formula	space group	method	volume [Å³/atom]	experiment
Li2FeF4	Fdd2	r2SCAN+U	11	-
TaMoCrC	P4/nmm	r2SCAN	13	-
ScOBr	R-3m	r2SCAN+rVV10	18	ScOBr (Pmmn): volume = 20.36 Å³/atom (293 K, diffraction)
Al9P	Pmm2	r2SCAN	17	-
BaV2O2F8	P-1	HSE06	24	-
BiGeTe3	P-31m	r2SCAN+rVV10	34	-
NiTiTe4	P-3m1	r2SCAN+rVV10	25	-
SrCaSc2O5	C2/m	r2SCAN	13	-
RhMo3O12	P1	r2SCAN+U	13	-
W9C	P4/mnc	r2SCAN	15	-
CoP2	P21212	r2SCAN	13	-
ordered Hg0.2Cd0.8Te	R3m	HSE06+D3	34	-
K3NaAg4(NO3)4F4	P1	r2SCAN	14	-
Ca6La4Y2O15	C2/m	r2SCAN	15	-
SmFeCo3B	P6/mmm	r2SCAN	13	-
NaLi3Fe4Mo4O20	Cm	r2SCAN+U	13	-
YAu3S3	R-3c	r2SCAN+rVV10	23	-
Cs2NiFeO4	P-1	r2SCAN+U	18	-
Ga2Ti7O6	C2/m	r2SCAN	12	-
BiAl3O6	Pcca	r2SCAN+rVV10	10	-
MnFeGa2Rh4O12	P-6m2	HSE06	10	-
OsO3	P21/c	r2SCAN+rVV10	11	-
MnSi	P4/mmm	r2SCAN	12	MnSi (P213): volume = 11.82 Å³/atom (diffraction)
SrTiO	P4/nmm	r2SCAN	17	-